Formula & Space group & Case & Functional & Remark & Result & measured \\
\hline
orthorhombic S1 Te1 Ti1 & No. 24 & - & AM05 & - & direction-averaged hole mass m$_{h}$ (harmonic mean) 0.575 m_0 & - \\
monoclinic Cl4 H2 Pb2 & No. 14 & - & rMS-RPBEl & doubtful: it includes the strain energy of another functional's geometry & E$_{f}$ -0.40 eV/atom & - \\
Re7Fe & Fm-3m & on the lattice of Mn7Fe & WC & - & theoretical band gap E$_{g}$ 0.00 eV & - \\
ilmenite MgTiO$_{3}$ & - & uniaxial [0001] strain of -1.5% & DFT (r2SCAN) & - & theoretical band gap E$_{g}$ 4.03 eV & unstrained MgTiO3 (R-3): band gap 3.7 eV (298 K) \\
rhombohedral C1 Mg1 N2 & No. 166 & - & DFT (r2SCAN) & - & electron effective mass 0.94 m_0 & - \\
monoclinic Ge1 Ni3 S4 & No. 7 & - & hybrid DFT (HSE06) & doubtful: it includes the strain energy of another functional's geometry & energy relative to the I-42m ordering -47.24 meV atom⁻¹ & - \\
YAlN2 & C2/m & on the lattice of YScN2 & DFT (r2SCAN) & - & direction-averaged hole mass m$_{h}$ (harmonic mean) 0.454 m_0 & - \\
monoclinic F6 Fe1 Ga1 In1 & No. 5 & ↑↓↑↓ spin order & DFT (r2SCAN) & - & largest local magnetic moment (spin contribution) 3.465 Bohr magnetons; total energy with respect to the ferromagnetically initialised state -0.068 meV per Fe atom & - \\
rhombohedral Al1 Au1 Se2 & No. 160 & - & SevenNet-0 (machine-learned potential) & - & shear modulus (VRH average) 7.42 GPa; isotropic Young's modulus in the Voigt–Reuss–Hill (VRH) scheme 20.67 GPa; stiffness matrix element C11 87.10 GPa; stiffness matrix element C12 71.74 GPa; stiffness matrix element C13 15.25 GPa; stiffness matrix element C33 19.90 GPa & - \\
cubic Ag1 Mo1 & No. 221 & - & WC & doubtful: it includes the strain energy of another functional's geometry & energy relative to the Pmma phase 460.5 meV atom⁻¹ & - \\
CaZrN2 & R-3m & on the lattice of SrZrN2 & DFT (LDA) & without LO-TO splitting & highest-frequency Γ mode without LO–TO splitting 558 cm^-1 & - \\
hexagonal Al1 C3 Cr2 Ta2 & No. 194 & under biaxial strain of -0.5% in the (0001) plane & DFT-PBEsol & - & (0001) out-of-plane strain 0.356 % & - \\
kotulskite (PdTe) & No. 194 & +1.12% shear deformation between [1-100] and [0001] & hybrid DFT (HSE06) & - & density of electronic states g(E) within roughly 0.2 eV on either side of the Fermi level 0.359 states/eV per atom; average Fermi velocity 7.215 10⁵ m/s & - \\
tetragonal Co3 Fe3 Ni1 & No. 107 & under biaxial strain of +2.4% in the (110) plane & hybrid DFT (HSE06) & - & theoretical band gap E$_{g}$ 0.00 eV & - \\
tetragonal Br2 Cl4 S1 Tl2 & No. 139 & - & HSE03 & - & theoretical minimum direct band gap 2.676 eV & - \\
cubic V$_{3}$Si & - & uniaxial [111] strain of +0.75% & DFT (r2SCAN) & - & volume 12.9 Å^3/atom & unstrained V3Si (Pm-3n): volume 13.15 Å³/atom (diffraction) \\
tetragonal Ca3 Cu1 N2 O1 & No. 123 & - & SevenNet-l3i5 (machine-learned potential) & - & softest optical mode frequency at q = 0 (negative if unstable) 120.1 cm^-1 & - \\
rhombohedral Mo6 Ti7 & No. 166 & under biaxial strain of -0.75% in the (0001) plane & MACE-MPA-0 (machine-learned potential) & - & volume 16.7 Å^3/atom & - \\
trigonal Ag4 Co1 Cu5 & No. 156 & - & DFT (r2SCAN) & - & density of electronic states g(E) within roughly 0.2 eV on either side of the Fermi level 0.375 states/eV per atom; spin polarization around the Fermi energy -24.09 %; largest local magnetic moment (spin contribution) 2.022 Bohr magnetons & - \\
tetragonal Cd1 Mn1 Si1 & No. 129 & - & HSEsol & - & volume 17.8 Å^3/atom & - \\
orthorhombic Ag1 Al8 Co3 Ir2 Ni2 & No. 38 & at the lattice parameters of Ir$_{2}$AgPt$_{3}$Ni$_{2}$Al$_{8}$ & DFT-PBEsol & - & density of electronic states g(E) within roughly 0.4 eV on either side of the Fermi level 0.489 states/eV per atom; spin polarization around the Fermi energy -4.01 %; largest local magnetic moment (spin contribution) 0.486 Bohr magnetons & - \\
monoclinic Cu7 Hg3 & No. 12 & - & DFT (r2SCAN) & - & shortest Hg nearest-neighbour distance 2.611 Å; longest Hg bond length in the first coordination shell 2.958 Å & - \\
Heusler TiPd$_{2}$Al & - & - & PBEsol+DMFT & - & theoretical band gap E$_{g}$ 0.00 eV & - \\
trigonal Br1 In1 Se1 & No. 156 & - & HSE06+D3 & - & electron effective mass 0.21 m_0 & - \\
D0c Pt$_{3}$Al & - & - & MACE-MPA-0 (machine-learned potential) & - & E$_{f}$ -0.70 eV/atom & Pt3Al (P4/mbm): formation enthalpy -280 kJ/mol (quoted from the de Boer 1988 and Pretorius 1991 compilations) \\
baddeleyite-type TiO$_{2}$ & No. 14 & uniaxial [010] strain of +3% & DFT-PBEsol & - & volume 9.6 Å^3/atom & unstrained TiO2 (P21/c): volume 8.68 Å³/atom (diffraction) \\
tetragonal Mn1 Nb5 & No. 123 & uniaxial [100] strain of +1% & DFT-PBEsol & - & density of electronic states g(E) within roughly 0.2 eV on either side of the Fermi level 0.942 states/eV per atom; strain energy E$_{s}$ 0.856 meV atom⁻¹; σ$_{uniaxial}$ (tensile > 0) 1.841 GPa & - \\
monoclinic C$_{8}$H$_{4}$N$_{2}$Se$_{2}$ & No. 14 & - & rVV10 & - & theoretical minimum direct band gap 2.611 eV & - \\
rhombohedral C4 F6 & No. 166 & - & rVV10 & - & volume 13.3 Å^3/atom & - \\
trigonal S5 Sn4 Te3 & No. 156 & uniaxial [1-100] strain of +2% & r2SCAN+D3(BJ) & - & length of lattice vector a 3.870 Å; c-axis lattice parameter 24.84 Å; density ρ 5.320 g/cm3; mean nearest-neighbour distance 2.702 Å; shortest Sn nearest-neighbour distance 2.603 Å; longest Sn bond length in the first coordination shell 2.905 Å & - \\
post-perovskite MgGeO$_{3}$ & - & under biaxial strain of -1% in the (001) plane & hybrid DFT (HSE06) & - & theoretical band gap E$_{g}$ 4.91 eV & unstrained MgGeO3 (Pbca): optical gap 5.68 eV (polycrystal, 295 K, diffuse reflectance) \\
orthorhombic O4 Pb3 & No. 55 & - & DFT-PBEsol & - & theoretical band gap E$_{g}$ 0.90 eV & O4 Pb3 (P42/mbc): band gap 2.1 eV (n-type) \\